Calculations on trigonal Ni2AuTe6 in P-31m, #162 with OFR2 yield a formation energy of -0.19 eV/atom.

With HSE06, we obtain for orthorhombic aluminium monoselenide in Pnnm, #58 a calculated band gap of 2.32 eV.

Calculations on AuC4P3 in Ima2 with rev-vdW-DF2 yield a formation energy of 0.91 eV/atom.

Calculations on triclinic CaGe2O5 with HSE06 yield a calculated band gap of 4.64 eV.

With PBEsol, we obtain for CuBi2S3F in P21/m a formation energy of -0.67 eV/atom.

Measurements on Kr (solid, Fm-3m) at ambient pressure find an electron mass of 0.5 m_e (from Wannier series of methyl iodide impurity, impurity absorption spectra). Calculations on cubic krypton in Fm-3m, #225 (at 8 gigapascals) with rVV10 yield a mean electron effective mass of 0.33 m_e.

Calculations on Sc6BC in P2/m (+1.6% biaxial strain in the (001) plane) with r²SCAN yield a density of states within about 0.2 eV of the Fermi level of 1.087 states/eV per atom, an energy relative to the unstrained cell of 5.213 meV/atom and a mean in-plane stress, positive in tension of 2.532 GPa.

With r²SCAN+D3(BJ)-ATM, we obtain for monoclinic perchlorobenzene in P2_1/c, #14 a mean electron effective mass of 0.80 m_e.

Calculations on hexagonal MgHf4InC2 in P-6m2, #187 with PET-OMat-S (machine-learned potential) yield a lowest optical phonon at the zone centre (negative if imaginary) of 34.94 cm⁻¹.

Calculations on rhombohedral Cs2Rb2KCuSb2 in R-3m, #166 with PBEsol yield a bulk modulus of 15 GPa.

With r²SCAN, we obtain for orthorhombic Rh3Co13 in Cmm2, #35 a density of states within about 0.4 eV of the Fermi level of 0.837 states/eV per atom, a spin polarisation near the Fermi level of -56.64 % and a largest spin moment on one atom of 2.022 μB.

With r²SCAN+D3(BJ), we obtain for orthorhombic CClN in Pmmn, #59 (remark: doubtful) a hole mass (harmonic mean over directions) of 4.171 m_e.

Calculations on trigonal ScAl6BN8 in P3m1, #156 with SCAN yield a mean electron effective mass of 1.15 m_e.

Calculations on tetragonal Cs2ScI5 in P4/mmm, #123 with DSH yield a calculated band gap of 4.64 eV.

With r²SCAN, we obtain for trigonal BaSrRh2O6 in P3m1, #156 a volume of 14.0 Å³/atom.

With PET-OMat-S (machine-learned potential), we obtain for AgCu8 in R-3 a shear modulus (Hill average) of 39.04 GPa, a Young's modulus (Hill average) of 106.7 GPa, an energy relative to the I4/mmm structure of 9.28 meV/atom, a Poisson's ratio (Hill average) of 0.366, a longitudinal speed of sound in a polycrystal of 4.507 km/s and a transverse speed of sound in a polycrystal of 2.072 km/s.

Calculations on monoclinic nickel(II) metaborate in C2/c, #15 (FM configuration) with PBEsol yield a net magnetic moment of 0.29 μB/atom.

Calculations on PtPd8 in I4/mmm with PET-OMAD-S (machine-learned potential) yield a shear modulus (Hill average) of 40.26 GPa, a Young's modulus (Hill average) of 113.6 GPa, an elastic constant C11 of 285.8 GPa, an elastic constant C12 of 152.4 GPa, an elastic constant C13 of 201.3 GPa and an elastic constant C33 of 235.4 GPa.

Calculations on NpOs2Si2 in I4/mmm with LDA yield a density of states within about 0.2 eV of the Fermi level of 2.269 states/eV per atom, a spin polarisation near the Fermi level of 74.30 % and a largest spin moment on one atom of 3.176 μB.

Calculations on CsPH in P1 with HSE06 yield a volume of 33.2 Å³/atom.

With r²SCAN+rVV10, we obtain for mitrofanovite Pt3Te4 in R-3m a formation energy of -0.41 eV/atom.

With PBEsol+DMFT, we obtain for cubic iron trihydride in Pm-3m, #221 a largest lasting moment of a d shell in the paramagnet of 0.470 μB, a largest instantaneous moment of a d shell of 1.729 μB and a mass enhancement of the quasiparticles of 1.616.

As measured, NbS (P63/mmc) at ambient pressure has a volume of 15.42 Å³/atom (diffraction). Calculations on NiAs-type niobium(II) sulfide in P6_3/mmc, #194 (at 7.5 gigapascals) with r²SCAN yield a volume of 15.0 Å³/atom.

Measurements on unstrained ZnS (F-43m) find a static permittivity of 8.9 (300 K, oscillator fit to infrared reflectivity). Calculations on 4H-ZnS in P63mc (-1% uniaxial strain along [0001]) with PBEsol yield a static dielectric constant of 8.9.